DFT results

At the SevenNet-0 (machine-learned potential) level, Pt2Ag [Cmcm, orthorhombic] shows a volume of 16.4 Å³/atom. According to BLYP, MnReIr8 [P4/m, tetragonal] (spins parallel) (remark: doubtful) has a volume of 15.1 Å³/atom. According to MACE-MPA-0 (machine-learned potential), Hf4Pt4Zn3Cd [P-1, triclinic] (+1.2% biaxial strain in the (010) plane) has a volume of 17.9 Å³/atom. According to N12, Hf2VIn [P4/mmm, tetragonal] (+1% biaxial strain in the (001) plane) has a volume of 19.3 Å³/atom. At the GGA-PBEsol level, Fe5Co2Ni [Cmm2, orthorhombic] (+2% uniaxial strain along [100]) shows a volume of 10.9 Å³/atom. At the PET-OMat-S (machine-learned potential) level, MoWCo3 [Cc, monoclinic] shows a volume of 12.6 Å³/atom. At the GGA-PBEsol level, Ni5S5O3 [Cm] shows a volume of 12.8 Å³/atom. At the LDA level, CuFeBi [P4/nmm, tetragonal] (+0.8% uniaxial strain along [001]) shows a volume of 16.2 Å³/atom. According to PET-OMat-S (machine-learned potential), Cu2SiSTe2 [I4mm, tetragonal] has a volume of 21.2 Å³/atom. At the rVV10 level, CSe2 [P42/mnm, tetragonal] (at 1.5 GPa) shows a volume of 25.6 Å³/atom. At the r2SCAN+rVV10+SOC level, ZrHfSe2Te2 [P2/m, monoclinic] shows a volume of 28.4 Å³/atom. According to r²SCAN, BaPdRhGe2 [F222, orthorhombic] (at 0.5 GPa) has a volume of 21.8 Å³/atom. According to MACE-MPA-0 (machine-learned potential), Cd4MgHgSe4Te2 [Pmm2] (at 3 GPa) has a volume of 29.9 Å³/atom. According to r²SCAN, hexagonal PdTe has a volume of 21.8 Å³/atom. When it is measured, the volume is 21.17 Å³/atom (diffraction). According to rev-vdW-DF2, Mn2CSb [P63/mmc, hexagonal] has a volume of 13.1 Å³/atom. At the GGA-PBEsol level, GaBSi4P2 [I-4, tetragonal] shows a volume of 17.4 Å³/atom.